First-principles data

At the DFT-PBE level, V2WMoSe8 (space group P-6m2) shows a density of states N(E) averaged over approximately EF ± 0.4 eV of 0.249 states/eV per atom, a spin polarization near EF of -21.70 % and a maximum atom-resolved spin moment of 1.223 μB. As measured, GeS (Pnma) has a smallest direct gap of 1.6 eV (single crystal, room-temperature absorption). According to HSE06@PBE, GeS (germanium(II) sulfide) (space group P6_3mc) has a calculated direct gap Eg,dir of 1.943 eV. According to DFT-r2SCAN, Cu2TlSe2 (space group I4/mmm) (+1.5% axial strain in the [100] direction) has a density of states N(E) averaged over approximately EF ± 0.2 eV of 0.482 states/eV per atom, a strain energy Es of 0.882 meV atom⁻¹ and an axial stress under uniaxial loading (tensile positive) of 0.928 GPa. According to MACE-MPA-0 (machine-learned potential), SrHfNi2Sb2 (space group R3m) has an average volume per atom of 22.6 A^3/atom. According to DFT-PBE, Ru2PtNi (space group P3m1) has a density of states N(E) averaged over approximately EF ± 0.2 eV of 1.356 states/eV per atom, a mean Fermi speed of 3.037 10⁵ m/s, a direction-averaged ωp of 6.082 eV, an unscreened plasma energy in the basal plane of 6.406 eV, a directionally averaged resistivity–mean free path product of 6.037 10⁻¹⁶ Ω m² and a resistivity–mean free path product in the basal plane of 5.598 10⁻¹⁶ Ω m². At the PBE+D3(BJ) level, Al4Se3S (space group P3m1) (-0.5% isotropic strain within the (0001) plane) shows a strain energy Es of 0.556 meV atom⁻¹ and a half-trace of the in-plane stress tensor (compression negative) of -0.602 GPa. According to r2SCAN+rVV10, rutile vanadium(IV) oxide (-2% axial strain in the [001] direction) has a density of states N(E) averaged over approximately EF ± 0.2 eV of 0.425 states/eV per atom, a spin polarization near EF of 99.98 % and a maximum atom-resolved spin moment of 1.103 μB. At the DFT-r2SCAN level, AuIn2Sn2 (space group Aea2) (remark: doubtful) shows a density of states N(E) averaged over approximately EF ± 0.2 eV of 0.383 states/eV per atom. According to DFT-PBE, Sn2SbNbO6 (space group Amm2) (remark: doubtful: it includes the strain energy of another functional's geometry) has an E_f of -1.61 eV atom⁻¹. At the rev-vdW-DF2 level, FeSbTe4 (space group P2/m) (under +5.4% shear between [010] and [001]) shows a density of states N(E) averaged over approximately EF ± 0.2 eV of 0.586 states/eV per atom, a strain energy Es of 8.992 meV atom⁻¹ and a shear stress τ of 1.986 GPa. According to PBE+D3(BJ), TaSnS2Se2 (space group P-6m2) has a density of states N(E) averaged over approximately EF ± 0.2 eV of 0.414 states/eV per atom. According to PBE+U, Mn4Sn4O13 (space group F-43m) has a maximum atom-resolved spin moment of 3.130 μB. According to PET-OMAD-S (machine-learned potential), HfZrW2Mo2 (space group Imm2) has a lowest zone-center optical phonon frequency (negative if imaginary) of 126.4 1/cm. Experimentally, unstrained PbF2 (CaF2 type, Fm-3m) has a band gap of 5.0 eV (approximate). At the DFT-PBE level, alpha-PbF2 (space group Pnma) (+0.5% biaxial strain in the (010) plane) shows a calculated bandgap energy of 4.25 eV. According to DFT-PBEsol, Hf2ZrTi2N5 (space group I4/mmm) (-0.75% isotropic strain within the (001) plane) has a density of states N(E) averaged over approximately EF ± 0.2 eV of 0.381 states/eV per atom, a strain energy Es of 2.730 meV atom⁻¹ and a half-trace of the in-plane stress tensor (compression negative) of -5.415 GPa. At the GLLB-SC level, YScInN3 (space group I4mm) shows a calculated direct gap Eg,dir of 2.274 eV. According to rev-vdW-DF2, HfS2 (space group P-3m1) (on the lattice of HfSe2) has a lowest zone-center optical phonon frequency (negative if imaginary) of 135.2 1/cm. At the DFT-PBEsol level, Mg2STe (space group P4/mmm) shows a calculated direct gap Eg,dir of 1.228 eV. According to DFT-PBEsol, TiAu2 (space group I4/mmm) (-0.8% isotropic strain within the (001) plane) (remark: without LO-TO splitting) has a highest optical phonon frequency at Γ of 228 1/cm. At the DFT (LDA) level, GeSc2Se2Te2 (space group Imm2) shows an average volume per atom of 24.8 A^3/atom. At the DFT-PBEsol level, Mg3SeTe2 (space group P-3m1) shows a ρ of 4.720 g/cm^3, a mean nearest-neighbour distance of 2.859 Å, a cell parameter a of 4.072 Å, a lattice parameter c of 9.974 Å and a ⟨d⟩ from the Mg site to its 6 NNs of 2.881 Å. According to DFT-PBE, TiCr2Ge6 (space group C222) (-4.5% isotropic strain within the (001) plane) has a net magnetization of 0.22 μ_B/atom. According to DFT-PBE, CdZnAl4O8 (space group F-43m) has an E_f of -2.52 eV atom⁻¹. At the PET-OMAD-S+D3(BJ) (machine-learned potential) level, MoSTe (space group R3m) (at 2 GPa) (remark: without LO-TO splitting) shows a highest optical phonon frequency at Γ of 416 1/cm.